DFT results

NaV3(SO4)2(OH)6 (space group R-3m) / r²SCAN+U / slope of E_g versus pressure -15.2 meV/GPa / computed derivative of the band gap with respect to ln V 0.86 eV / computed logarithmic volume derivative of the minimum direct bandgap 0.86 eV / logarithmic derivative of the magnetic moment with respect to volume 0.09 / K 56.6 GPa
Rb2ZrI4Br2 (space group I4/mmm) / r²SCAN+rVV10 / slope of E_g versus pressure -66.4 meV/GPa / computed derivative of the band gap with respect to ln V 0.98 eV / computed logarithmic volume derivative of the minimum direct bandgap 1.14 eV / K 14.8 GPa
kanonaite (MnAlSiO5) / r²SCAN+U / slope of E_g versus pressure -27.4 meV/GPa / computed derivative of the band gap with respect to ln V 3.61 eV / computed logarithmic volume derivative of the minimum direct bandgap 3.27 eV / logarithmic derivative of the magnetic moment with respect to volume 0.10 / K 132 GPa
Tl2CeAg2Te4 (space group C2/m) / r²SCAN+rVV10 / slope of E_g versus pressure 24.6 meV/GPa / computed derivative of the band gap with respect to ln V -0.86 eV / computed logarithmic volume derivative of the minimum direct bandgap -0.96 eV / K 34.8 GPa
CeCuOS (space group P4/nmm) / r²SCAN / slope of E_g versus pressure -36.9 meV/GPa / computed derivative of the band gap with respect to ln V 3.24 eV / computed logarithmic volume derivative of the minimum direct bandgap 2.38 eV / logarithmic derivative of the magnetic moment with respect to volume 0.12 / K 87.8 GPa
CuZnPdF6 (space group P-31c) / r²SCAN / slope of E_g versus pressure -17.6 meV/GPa / computed derivative of the band gap with respect to ln V 1.66 eV / computed logarithmic volume derivative of the minimum direct bandgap 1.63 eV / logarithmic derivative of the magnetic moment with respect to volume 0.07 / K 94.6 GPa
Mg2ZnP2 (space group P3m1) / r²SCAN / slope of E_g versus pressure 1.2 meV/GPa / computed derivative of the band gap with respect to ln V -0.08 eV / computed logarithmic volume derivative of the minimum direct bandgap -2.44 eV / K 69.9 GPa
H3PO4 (space group P2_1/c) / r²SCAN+rVV10 / slope of E_g versus pressure 89.6 meV/GPa / computed derivative of the band gap with respect to ln V -1.67 eV / computed logarithmic volume derivative of the minimum direct bandgap -1.67 eV / K 18.6 GPa
SrAl2TiO6 (space group C2/c) / r²SCAN / slope of E_g versus pressure 17.8 meV/GPa / computed derivative of the band gap with respect to ln V -1.94 eV / computed logarithmic volume derivative of the minimum direct bandgap -2.45 eV / K 109 GPa
O'3-NaNiO2 / r²SCAN+U / slope of E_g versus pressure -0.6 meV/GPa / computed derivative of the band gap with respect to ln V 0.07 eV / computed logarithmic volume derivative of the minimum direct bandgap -0.07 eV / logarithmic derivative of the magnetic moment with respect to volume 0.78 / K 123 GPa; vs measured: bulk modulus 119.6 GPa (monoclinic Jahn-Teller distorted layered, 290 K, high-pressure neutron powder diffraction)
RbK2Ag3Bi2 (space group R-3m) / r²SCAN+rVV10 / slope of E_g versus pressure -115 meV/GPa / computed derivative of the band gap with respect to ln V 2.52 eV / computed logarithmic volume derivative of the minimum direct bandgap 2.52 eV / K 22.0 GPa
FeGeF4 (space group Pmn2_1) / r²SCAN+U / slope of E_g versus pressure -0.6 meV/GPa / computed derivative of the band gap with respect to ln V 0.01 eV / computed logarithmic volume derivative of the minimum direct bandgap -0.40 eV / logarithmic derivative of the magnetic moment with respect to volume 0.00 / K 25.0 GPa
SrEr2S4 (space group Pnma) / r²SCAN (remark: 4f levels left out) / slope of E_g versus pressure -46.7 meV/GPa / computed derivative of the band gap with respect to ln V 3.12 eV / computed logarithmic volume derivative of the minimum direct bandgap 3.12 eV / K 66.9 GPa
Mg2P2Se6 (space group R-3) / r²SCAN+rVV10 / slope of E_g versus pressure -13.3 meV/GPa / computed derivative of the band gap with respect to ln V 0.30 eV / computed logarithmic volume derivative of the minimum direct bandgap 0.29 eV / K 22.8 GPa
Ca2PdNbO6 (space group P2_1/m) / r²SCAN / slope of E_g versus pressure -19.2 meV/GPa / computed derivative of the band gap with respect to ln V 2.98 eV / computed logarithmic volume derivative of the minimum direct bandgap 3.32 eV / logarithmic derivative of the magnetic moment with respect to volume 0.32 / K 156 GPa
Mg3PN (space group R-3c) / r²SCAN / slope of E_g versus pressure -4.2 meV/GPa / computed derivative of the band gap with respect to ln V 0.41 eV / computed logarithmic volume derivative of the minimum direct bandgap 0.41 eV / K 97.4 GPa
Sr2CaAl2As4 (space group C2/m) / r²SCAN+rVV10 / slope of E_g versus pressure -47.1 meV/GPa / computed derivative of the band gap with respect to ln V 2.32 eV / computed logarithmic volume derivative of the minimum direct bandgap 2.21 eV / K 49.3 GPa
FeB4O7 (space group P2_1/m) / r²SCAN+U / slope of E_g versus pressure -4.0 meV/GPa / computed derivative of the band gap with respect to ln V 0.92 eV / computed logarithmic volume derivative of the minimum direct bandgap 1.13 eV / logarithmic derivative of the magnetic moment with respect to volume 0.02 / K 228 GPa
Sr(BF4)2 (space group C2/m) / r²SCAN / slope of E_g versus pressure 128 meV/GPa / computed derivative of the band gap with respect to ln V -4.60 eV / computed logarithmic volume derivative of the minimum direct bandgap -4.90 eV / K 36.0 GPa
MgFe(CO3)2 (space group P-1) / r²SCAN+U / slope of E_g versus pressure -13.9 meV/GPa / computed derivative of the band gap with respect to ln V 1.61 eV / computed logarithmic volume derivative of the minimum direct bandgap 1.60 eV / logarithmic derivative of the magnetic moment with respect to volume 0.02 / K 116 GPa
FeTiV4O12 (space group C2) / r²SCAN+U / slope of E_g versus pressure 11.6 meV/GPa / computed derivative of the band gap with respect to ln V -0.58 eV / logarithmic derivative of the magnetic moment with respect to volume 0.06 / K 50.2 GPa
MnP4O12 (space group P21) / r²SCAN+U / slope of E_g versus pressure 97.0 meV/GPa / computed derivative of the band gap with respect to ln V -2.56 eV / logarithmic derivative of the magnetic moment with respect to volume 0.09 / K 26.4 GPa
Na3FeO3 (space group P2_1/c) / r²SCAN+U / slope of E_g versus pressure 35.8 meV/GPa / computed derivative of the band gap with respect to ln V -2.38 eV / computed logarithmic volume derivative of the minimum direct bandgap -2.44 eV / logarithmic derivative of the magnetic moment with respect to volume 0.06 / K 66.6 GPa
hexagonal YInO3 (space group P6_3cm) / r²SCAN / slope of E_g versus pressure 23.4 meV/GPa / computed derivative of the band gap with respect to ln V -3.71 eV / computed logarithmic volume derivative of the minimum direct bandgap -4.01 eV / K 158 GPa